* Cr2GaC in P63/mmc: PBE+D3 shear modulus of a randomly oriented polycrystal 129 GPa, Young's modulus (isotropic average) 314 GPa, isotropic Poisson's ratio 0.219, C11 339 GPa, C12 80.1 GPa, C13 122 GPa
* trigonal tellurium in #152: PBE a 4.517 Å [experiment: a = 4.457, c = 5.927 Å (hexagonal)]
* KBH$_4$ (potassium borohydride) in #137: PBEsol formation enthalpy -0.40 eV per atom [experiment: KBH4 (Fm-3m): formation enthalpy -227.4 kJ/mol (298 K)]
* ErBiW2O9 in Pnma: r2SCAN a 31.866 Å, unit-cell edge length b 5.627 Å, lattice constant c 3.935 Å [experiment: a = 32.112, b = 5.64, c = 3.958 Å (293 K, diffraction, on the paper's own axes)]